First-principles data

* Ba2ScVO6 (Fm-3m): r²SCAN net magnetic moment μ 0.0 μ_B/atom
* cobalt(II) bromide (I-42d): r²SCAN+U formation energy from the elements -0.7 eV atom⁻¹; vs expt.: CoBr2 (P-3m1): formation enthalpy -55.5 kcal/mol (298 K)
* CePt2Be2 (P-3m1): GGA-PBE mass density 10.29 g/cm3, ΔE vs. competing phases 226 meV per atom, cohesive energy of the solid 5.14 eV atom⁻¹, total DOS at the Fermi energy 1.11 per eV per atom
* magnesium ferrite (R3m): r²SCAN largest atomic magnetic moment 3.85 Bohr magnetons, μ_0M_s 0.00 T, energy gain of the FM state over the most stable alternative spin configuration -260 meV per magnetic atom; vs expt.: MgFe2O4 (spinel, Fd-3m): ordered moment 2.48 μB (for Fe, Fe3+ on octahedral B site, 14 mol% Mg on A sites, neutron diffraction), saturation magnetisation 0.145 T (293 K)
* TlCu3Br4 (I-42m): r²SCAN+rVV10 formation energy from the elements -0.4 eV atom⁻¹
* L12 GdAl3: r²SCAN largest atomic magnetic moment 7.19 Bohr magnetons, μ_0M_s 0.00 T, magnitude of the spin polarization at the Fermi level 0.0 %, energy gain of the FM state over the most stable alternative spin configuration -50 meV per magnetic atom
* osmium tetraphosphide (C2/c): r²SCAN mass density 6.50 g/cm3, ΔE vs. competing phases 26 meV per atom, cohesive energy of the solid 4.77 eV atom⁻¹; vs expt.: OsP4 (r (CdP4 type), P21/c): density 6.78 g/cm³ (298 K, X-ray density)
* Tl3SbSe3 (R3m): optB86b-vdW average volume per atom 30 Å^3/atom
* Mg4NiO4(OH)2 (P-3m1): r²SCAN+U+rVV10 formation energy from the elements -2.3 eV atom⁻¹
* LaGeI (P4/nmm): r²SCAN+rVV10 formation energy from the elements -1.2 eV atom⁻¹
* Ba2NF (Cccm): r²SCAN mass density 5.56 g/cm3, ΔE vs. competing phases 25 meV per atom, cohesive energy of the solid 4.38 eV atom⁻¹
* MnB2O4 (C2): r²SCAN+U largest atomic magnetic moment 4.19 Bohr magnetons, μ_0M_s 0.00 T, energy gain of the FM state over the most stable alternative spin configuration -15.7 meV per magnetic atom
* YMnI (P-3m1): r²SCAN+rVV10 formation energy from the elements -0.8 eV atom⁻¹
* Mg4Ir7As6 (Im-3m): r²SCAN average volume per atom 16 Å^3/atom; vs expt.: volume 15.53 Å³/atom (diffraction)
* alpha-tellurium dioxide: HSE average volume per atom 15 Å^3/atom; vs expt.: volume 14.66 Å³/atom (diffraction)
* KKrTeF7 (Cmcm): HSE theoretical minimum direct band gap 5.20 eV
* Eu2Ir2Sn (Cmmm): r²SCAN average volume per atom 24 Å^3/atom
* PbTh(BO3)2 (R-3): r²SCAN net magnetic moment μ 0.0 μ_B/atom
* TaRhSn (F-43m): GLLB-SC theoretical ΔEg (smallest vertical gap minus band gap, GLLB-SC) 0.32 eV
* ditellurium chloride (C2/m): r²SCAN+rVV10 mass density 5.06 g/cm3, ΔE vs. competing phases 40 meV per atom, cohesive energy of the solid 2.42 eV atom⁻¹; vs expt.: Te2Cl (Pnma): density 5.08 g/cm³ (single crystal, X-ray)
* LaLuO3 (R3c): HSE net magnetic moment μ 0.0 μ_B/atom
* Rb2Zn3O4 (C2/c): HSE average volume per atom 16 Å^3/atom
* LiSc2NbC2 (R-3m): r²SCAN mass density 3.70 g/cm3, ΔE vs. competing phases 24 meV per atom, total DOS at the Fermi energy 0.47 per eV per atom
* KAg2AsO4 (I-42m): r²SCAN mass density 5.35 g/cm3, ΔE vs. competing phases -17 meV per atom, cohesive energy of the solid 3.75 eV atom⁻¹
* LaIrSi3 (I4mm), compare: mixture: GGA-PBE V_atom (PBE) 18.29 Å^3/atom, PBE formation energy -0.853 eV atom⁻¹; vs expt.: volume 17.99 Å³/atom (diffraction)
* TlCu2FeS3 (Pma2): r²SCAN theoretical band-gap energy 0.7 eV
* NbBr4F (I4/m): r²SCAN+rVV10 theoretical band-gap energy 1.6 eV
* Au2MnAl (P4/mmm): r²SCAN largest atomic magnetic moment 4.08 Bohr magnetons, μ_0M_s 0.00 T, magnitude of the spin polarization at the Fermi level 0.0 %, energy gain of the FM state over the most stable alternative spin configuration -173 meV per magnetic atom; vs expt.: Au2MnAl (Fm-3m): saturation magnetisation 0.406 T (0 K)
* Cs2LaIO6 (Fm-3m): GGA-PBE mass density 6.14 g/cm3, cohesive energy of the solid 4.13 eV atom⁻¹
* Fe2OF4 (P2/m): r²SCAN+U average volume per atom 13 Å^3/atom
* Mg2(CN2)Cl2 (C2/m), ISPIN = 1: r²SCAN average volume per atom 15 Å^3/atom
* wurtzite cobalt(II) oxide: HSE net magnetic moment μ 0.0 μ_B/atom